Calculated properties

[HSE] CsTl2Fe3O6 (P321): calculated least direct gap = 3.91 eV
[HSE] tephroite (Mn2SiO4): calculated band gap = 3.80 eV
[r²SCAN] Ni3Mo2N4 (C2/m, monoclinic): density = 8.08 g/cm³, energy above competing phases = 261 meV/atom, cohesive energy = 4.96 eV/atom, states at Fermi level = 0.21 per eV per atom
[r²SCAN] Y2NbO5 (P-1): formation energy = -3.42 eV per atom
[r²SCAN] Er2Mn3Al (R-3m, rhombohedral) (remark: 4f moments left out): magnetic moment = 0.00 μB per atom
[r²SCAN] GeSi2O6 (C2/c): density = 3.24 g/cm³, energy above competing phases = 32 meV/atom, cohesive energy = 5.95 eV/atom
[HSE] K3OsNb2O9 (P-3m1, trigonal): calculated least direct gap = 1.58 eV
[r²SCAN] Ba(O2)3 (C2/c, monoclinic) (remark: not an altermagnet): spin polarisation of a current along its best direction = 0.00 %, largest altermagnetic splitting = 0.00 eV, mean altermagnetic splitting = 0.000 eV
[PBE0] Sr5Ca2Hf7(BO3)14 (R-3, rhombohedral): volume = 11.9 Å³ per atom
[r²SCAN+rVV10] SmPtGeBr7 (C2/m): volume = 28.6 Å³ per atom
[r²SCAN] Hf3ReOs3Ir9 (Fm-3m, cubic): bulk modulus = 316 GPa
[r²SCAN+U] alpha-quartz SiO2 (P3121): calculated least direct gap = 6.88 eV; vs experimental value: SiO2 (P42/mnm): optical gap = 8.75 eV (single crystal, 290 K, optical absorption threshold)